crystal & space group & case & lab value & method & remark & result \\
\hline
BaPb2C2O6F2 & R-3m & sheet, 1 layer & - & HSE06 & - & calculated band gap 5.11 eV \\
MnNi3(0001) & R-3m & 16.2 Å thin film & - & PBEsol & - & net moment 1.19 μB per atom \\
Fe2CoNi & Pmmm & - & - & PBEsol & - & lattice constant a 2.483 Å; lattice constant b 3.477 Å; lattice constant c 4.999 Å; density 8.824 g/cm³; mean distance to the nearest neighbour 2.473 Å; mean distance from Fe to its 12 nearest neighbours 2.480 Å \\
Ta4MoRuC2N4 & Cm & - & - & HSE06 & doubtful: it includes the strain energy of another functional's geometry & energy of mixing from Ta2MoCN2 and Ta2RuCN2 in the Pm structure 19.19 meV/atom \\
SrSn2Se3(10-10) & P-3m1 & 11.1 Å thin film & - & PBEsol & - & mean distance to the nearest neighbour 2.800 Å; distance between the film's outermost nuclei 9.880 Å; shortest distance between two atoms 2.614 Å \\
SrScAgSSe2 & Cmcm & - & - & HSE06 & - & calculated band gap 1.94 eV \\
L12 NbRu3 & Pm-3m & Li substituting for Ru, 1 in 24 & - & PBEsol & - & substitution energy 0.88 eV \\
Nb6Mo5Ge(001) & Immm & 20.3 Å thin film & - & r2SCAN & - & density of states within about 0.2 eV of the Fermi level 0.703 states/eV per atom \\
Mg2Si(001) & Pnma & 4.0 Å thin film & bulk Mg2Si (Fm-3m): smallest direct gap = 2.17 eV (roughly, at 77 K, by reflectivity) & HSE06 & - & calculated smallest direct gap 0.311 eV \\
Ti2TaNbC4(110) & P4mm & 8.8 Å thin film & - & PBEsol & - & density of states within about 0.2 eV of the Fermi level 0.213 states/eV per atom \\
K5CoSeO2 & P4/mmm & - & - & r2SCAN & - & largest spin moment on one atom 1.754 μB \\
K2MgGeSe4 & - & (100)-oriented film, thickness: approx. 12 Å, indexing: ordered cell, substitution: Te for outermost Se & - & HSE06 & - & calculated band gap 2.57 eV \\
InGa2P2Sb(100) & Imm2 & 8.1 Å thin film & - & HSEsol & - & calculated band gap 1.35 eV \\
AuIn & P63/mmc & - & - & r2SCAN & - & volume 22.4 Å³ per atom \\
Ir5Pt(010) & Cmmm & 17.3 Å thin film & - & PBEsol & - & density of states within about 0.2 eV of the Fermi level 1.133 states/eV per atom \\
ζ-V4C3(10-11) & - & 7.5 Å thin film & - & r2SCAN & - & mean distance to the nearest neighbour 1.950 Å; distance between the film's outermost nuclei 7.073 Å; shortest distance between two atoms 1.879 Å \\